Task: estimate the HSEsol+SOC result for an In₄AlP₄Sb(100) slab [I4̄m2] (8.4 Å film).
Answer: calculated smallest direct gap 1.316 eV

Q: What does optB86b-vdW give for a SiGe₂N₄(010) slab [P2₁/m] (4.5 Å film)?
A: The calculated smallest direct gap is 0.610 eV.

In the lab, bulk HgSe (F-43m) shows a band gap of 0.0 eV (zero-gap material).
Q: What does HISS+SOC give for a HgSe(100) slab [Pmmn] (6.5 Å film)?
A: The calculated smallest direct gap is 1.690 eV.

As measured, bulk V2O5 (Pmmn) has a smallest direct gap of 2.3 eV (powder, diffuse reflectance).
Task: estimate the optB86b-vdW result for a 2D sheet of V₂O₅ [C2/m] (1 layer).
Answer: calculated smallest direct gap 2.180 eV

Task: estimate the HSE06 hybrid DFT result for the (100) surface of FrAuI2Cl [I4/mmm] (8.1 Å film).
Answer: calculated smallest direct gap 2.029 eV

Q: What does HSE06 hybrid DFT give for an InGa₄P₂As₃(100) slab [I4̄m2] (8.0 Å film)?
A: The calculated smallest direct gap is 1.955 eV.

Q: What does HSE06 hybrid DFT give for a CaZrO₃(112̄0) slab [R3c] (11.3 Å film)?
A: The calculated smallest direct gap is 5.269 eV.

Q: What does DFT (PBEsol) give for a scheelite-type CsTcO₄(001) slab (3.5 Å film)?
A: The calculated smallest direct gap is 3.943 eV.

Task: estimate the HISS+SOC result for a 2D sheet of Hf₂S₃Se [Pm] (1 layer).
Answer: calculated smallest direct gap 2.059 eV and hole mass (harmonic mean over directions) 0.239 m_e

Task: estimate the r2SCAN meta-GGA result for a CsBiSTe(112̄0) slab [R3m] (6.5 Å film).
Answer: calculated smallest direct gap 1.441 eV

Task: estimate the PBEsol+D3(BJ) result for Al₂BAs₃ [Imm2].
Answer: calculated smallest direct gap 0.938 eV

Task: estimate the HSE12 result for a BeCdZnTe₃(112̄0) slab [P3m1] (8.5 Å film).
Answer: calculated smallest direct gap 2.992 eV

Task: estimate the r2SCAN meta-GGA result for a RbLiCl₂(100) slab [Cmcm] (10.2 Å film).
Answer: calculated smallest direct gap 5.445 eV

Task: estimate the HISS result for RhAsS [Pmn2₁].
Answer: calculated smallest direct gap 2.237 eV

Task: estimate the DFT-LDA result for an Al₃PAs₂(110) slab [Cmc2₁] (11.9 Å film).
Answer: calculated smallest direct gap 1.679 eV

Q: What does HSE06 hybrid DFT give for Cd₂ZnSSe₂ [Cmc2₁]?
A: The calculated smallest direct gap is 1.957 eV.

Task: estimate the DFT-LDA result for a SrAl₂Te₄(101) slab [P4/nbm] (7.7 Å film).
Answer: calculated smallest direct gap 1.844 eV

Task: estimate the HSE06 hybrid DFT result for a SnGe₃S₂Se₂(112̄0) slab [R3m] (9.8 Å film) (remark: doubtful).
Answer: calculated smallest direct gap 1.086 eV

Task: estimate the HSE06 hybrid DFT result for Pb3Sn2Se5 [R-3m].
Answer: calculated smallest direct gap 0.343 eV

Task: estimate the HISS result for the (100) surface of Cs2SbOF5 [I4mm] (6.3 Å film).
Answer: calculated smallest direct gap 6.185 eV

Q: What does HSE06@PBE give for the (10-10) surface of Cs3Cl2Br [P-3m1] (8.6 Å film)?
A: The calculated smallest direct gap is 4.678 eV.

Q: What does HSE06+D3 give for a 2D sheet of InGa₃TeSe₃ [Cm] (2 layers)?
A: The calculated smallest direct gap is 1.709 eV.

Q: What does DFT (PBEsol) give for a RbAu₂PSe₄(010) slab [I222] (8.0 Å film)?
A: The calculated smallest direct gap is 1.627 eV.

Task: estimate the HSE06 hybrid DFT result for a NaLiTa₂S₄(112̄0) slab [P3̄m1] (8.3 Å film).
Answer: calculated smallest direct gap 0.600 eV